Computed values

DFT-r2SCAN run on TiPd5Sb (P4/mmm) finished: lattice constant a = 3.958 Å, lattice constant c = 7.474 Å, density = 9.953 g/cm³, mean distance to the nearest neighbour = 2.713 Å
DFT-r2SCAN run on CuNb2S5O (P1), +3% [010] uniaxial strain finished: lattice constant a = 4.951 Å, lattice constant b = 6.219 Å, lattice constant c = 7.430 Å, density = 3.637 g/cm³, mean distance to the nearest neighbour = 2.167 Å, longest distance from O to its first shell of neighbours = 2.029 Å
DFT-r2SCAN run on Ba3Mg2As4 (C2/m), pressure: 4.5 GPa finished: lattice constant a = 16.72 Å, lattice constant b = 4.466 Å, lattice constant c = 7.094 Å, density = 5.147 g/cm³, mean distance to the nearest neighbour = 2.795 Å, shortest distance from Ba to its first shell of neighbours = 3.215 Å
DFT-r2SCAN run on double perovskite Ca3WO6 finished: lattice constant a = 5.527 Å, lattice constant b = 5.814 Å, lattice constant c = 9.692 Å, density = 5.175 g/cm³, mean distance to the nearest neighbour = 2.037 Å, β of the conventional cell = 124.5 °; vs experiment: a = 5.54, b = 5.79 Å (powder XRD, on the paper's own axes)
DFT-r2SCAN run on fluorite-type SrCl2 finished: lattice constant a = 6.997 Å, density = 3.073 g/cm³, mean distance to the nearest neighbour = 3.030 Å, mean distance from Sr to its 8 nearest neighbours = 3.030 Å; vs experiment: a = 7 Å (cubic), density = 3.094 g/cm³
DFT-r2SCAN run on RaSr2Se3 (P-3m1), ε_biax = -1% in the (11-20) plane finished: lattice constant a = 4.536 Å, lattice constant c = 11.13 Å, density = 5.298 g/cm³, mean distance to the nearest neighbour = 3.169 Å, shortest distance from Se to its first shell of neighbours = 3.136 Å, longest distance from Se to its first shell of neighbours = 3.353 Å
DFT-r2SCAN run on SrScAu2Ga2 (P-3m1) finished: lattice constant a = 4.499 Å, lattice constant c = 7.398 Å, density = 8.527 g/cm³, mean distance to the nearest neighbour = 2.799 Å
DFT-r2SCAN run on TlSe-type In0.5Ga0.5Te (I4/mcm) finished: lattice constant a = 8.539 Å, lattice constant c = 6.785 Å, density = 5.904 g/cm³, mean distance to the nearest neighbour = 2.837 Å
DFT-HSE06 run on MgCdHgZnTe4 (Pm) finished: lattice constant a = 6.415 Å, lattice constant b = 4.550 Å, lattice constant c = 9.119 Å, density = 5.695 g/cm³, mean distance to the nearest neighbour = 2.740 Å, β of the conventional cell = 90.01 °
DFT-r2SCAN run on Sb2SO6 (C2/c), -2.25% biaxial strain in the (010) plane finished: lattice constant a = 12.96 Å, density = 4.910 g/cm³, mean distance to the nearest neighbour = 1.702 Å, shortest distance from Sb to its first shell of neighbours = 1.980 Å, longest distance from Sb to its first shell of neighbours = 2.169 Å, strain normal to the (010) plane = 2.494 %; vs experiment: unstrained Sb2SO6 (phase not stated): density = 4.89 g/cm³ (298 K)
DFT-r2SCAN run on MgZn2O3 (P63mc) finished: lattice constant a = 3.251 Å, lattice constant c = 15.48 Å, density = 4.758 g/cm³, mean distance to the nearest neighbour = 1.971 Å
DFT-r2SCAN run on ordered InAs0.8Sb0.2 (I-4m2) finished: lattice constant a = 4.390 Å, lattice constant c = 30.92 Å, density = 5.549 g/cm³, mean distance to the nearest neighbour = 2.672 Å
DFT-r2SCAN run on Ba2Ga2TaNbO10 (P-1) finished: lattice constant a = 5.837 Å, lattice constant b = 5.935 Å, lattice constant c = 7.542 Å, density = 6.155 g/cm³, mean distance to the nearest neighbour = 1.979 Å, shortest distance from Nb to its first shell of neighbours = 1.957 Å
HSE06+D3 run on CH4 (I-43m) (remark: doubtful: two programs disagree under rev-vdW-DF2) finished: lattice constant a = 4.544 Å
DFT-HSE06 run on K6O2S (P-31m), pressure: 1.5 GPa finished: lattice constant a = 6.835 Å, lattice constant c = 6.364 Å, density = 1.926 g/cm³, mean distance to the nearest neighbour = 2.625 Å, shortest distance from K to its first shell of neighbours = 2.563 Å, longest distance from K to its first shell of neighbours = 2.563 Å
DFT-PBEsol run on Sc2HfS4 (Cmmm) finished: lattice constant a = 7.295 Å, lattice constant b = 10.13 Å, lattice constant c = 3.586 Å, density = 4.973 g/cm³, mean distance to the nearest neighbour = 2.542 Å
DFT-r2SCAN run on Rb2SnCd2Te4 (C2/m) finished: lattice constant a = 17.25 Å, lattice constant b = 4.661 Å, lattice constant c = 8.754 Å, density = 5.125 g/cm³, mean distance to the nearest neighbour = 3.067 Å, β of the conventional cell = 109.3 °
r2SCAN+rVV10 run on Sn3O4 (P21/c), +2% [001] uniaxial strain finished: lattice constant a = 8.110 Å, lattice constant b = 4.782 Å, lattice constant c = 5.863 Å, density = 6.153 g/cm³, mean distance to the nearest neighbour = 2.071 Å, shortest distance from O to its first shell of neighbours = 2.070 Å
HSE06+D3 run on HfAs2O6F2 (P-3m1) finished: lattice constant a = 5.643 Å, density = 4.566 g/cm³, mean distance to the nearest neighbour = 1.697 Å
DFT-HSE06 run on MgBe5S2Te4 (P3m1), +1.5% [0001] uniaxial strain finished: lattice constant a = 3.877 Å, lattice constant c = 19.66 Å, density = 4.177 g/cm³, mean distance to the nearest neighbour = 2.318 Å, shortest distance from Te to its first shell of neighbours = 2.401 Å, longest distance from Te to its first shell of neighbours = 2.655 Å
DFT-r2SCAN run on rhombohedral perovskite KNbO3, ε_biax = +2% in the (0001) plane finished: lattice constant a = 5.794 Å, lattice constant c = 6.920 Å, density = 4.457 g/cm³, mean distance to the nearest neighbour = 2.062 Å, shortest distance from O to its first shell of neighbours = 1.887 Å, longest distance from O to its first shell of neighbours = 2.190 Å; vs experiment: unstrained KNbO3 (Amm2): density = 4630 kg/m³, or 4.63 g/cm³ (single crystal)
DFT-r2SCAN run on AlGa3TiO8 (Cm), pressure: 10 GPa finished: lattice constant a = 11.63 Å, lattice constant b = 2.965 Å, lattice constant c = 9.375 Å, density = 5.147 g/cm³, mean distance to the nearest neighbour = 1.837 Å, shortest distance from Ti to its first shell of neighbours = 1.873 Å
DFT-r2SCAN run on Ga2Al5P4Sb3 (R3m), ε_biax = +3% in the (11-20) plane finished: lattice constant a = 4.151 Å, lattice constant c = 72.28 Å, density = 3.609 g/cm³, mean distance to the nearest neighbour = 2.476 Å, shortest distance from Sb to its first shell of neighbours = 2.597 Å, longest distance from Sb to its first shell of neighbours = 2.730 Å
DFT-HSE06 run on MgCd3Hg2S6 (P3m1), +0.8% [11-20] uniaxial strain finished: lattice constant a = 4.152 Å, lattice constant c = 20.18 Å, density = 5.234 g/cm³, mean distance to the nearest neighbour = 2.528 Å, shortest distance from Mg to its first shell of neighbours = 2.456 Å, longest distance from Mg to its first shell of neighbours = 2.502 Å
r2SCAN+D3(BJ) run on SeS2 (C2), +1.5% [010] uniaxial strain finished: lattice constant a = 7.633 Å, lattice constant c = 4.589 Å, density = 3.084 g/cm³, mean distance to the nearest neighbour = 2.108 Å, shortest distance from Se to its first shell of neighbours = 2.234 Å, longest distance from Se to its first shell of neighbours = 2.234 Å
DFT-r2SCAN run on Pd2CuIn (I4/mmm) finished: lattice constant a = 4.095 Å, lattice constant c = 7.263 Å, density = 10.67 g/cm³, mean distance to the nearest neighbour = 2.737 Å
DFT-r2SCAN run on CaSc2B2O7 (R32), pressure: 2 GPa finished: lattice constant a = 4.979 Å, lattice constant c = 25.28 Å, density = 2.420 g/cm³, mean distance to the nearest neighbour = 1.579 Å, mean distance from the Sc site to its 4 nearest neighbours = 1.978 Å
DFT-r2SCAN run on Ni2CuSn (I4/mmm), +1% biaxial strain in the (001) plane finished: lattice constant a = 3.896 Å, lattice constant c = 6.826 Å, density = 9.605 g/cm³, mean distance to the nearest neighbour = 2.590 Å, shortest distance from Cu to its first shell of neighbours = 2.590 Å, longest distance from Cu to its first shell of neighbours = 2.755 Å
DFT-r2SCAN run on PdAgO2 (R-3m) finished: lattice constant a = 3.158 Å, lattice constant c = 18.69 Å, density = 7.598 g/cm³, mean distance to the nearest neighbour = 2.091 Å
DFT-r2SCAN run on Ba3Lu4O9 (R32), ε_biax = +1% in the (0001) plane finished: lattice constant a = 6.059 Å, lattice constant c = 24.77 Å, density = 7.944 g/cm³, mean distance to the nearest neighbour = 2.279 Å, shortest distance from Ba to its first shell of neighbours = 2.725 Å, longest distance from Ba to its first shell of neighbours = 2.832 Å
DFT-r2SCAN run on SrCaPt3Zn (R3m), pressure: 15 GPa finished: lattice constant a = 5.446 Å, lattice constant c = 12.09 Å, density = 12.49 g/cm³, mean distance to the nearest neighbour = 2.694 Å, shortest distance from Pt to its first shell of neighbours = 2.553 Å, longest distance from Pt to its first shell of neighbours = 3.119 Å
DFT-r2SCAN run on Au3CuAg2 (C2/m), +3% [010] uniaxial strain finished: lattice constant a = 8.964 Å, lattice constant b = 4.079 Å, lattice constant c = 5.707 Å, density = 14.57 g/cm³, mean distance to the nearest neighbour = 2.816 Å, shortest distance from Au to its first shell of neighbours = 2.804 Å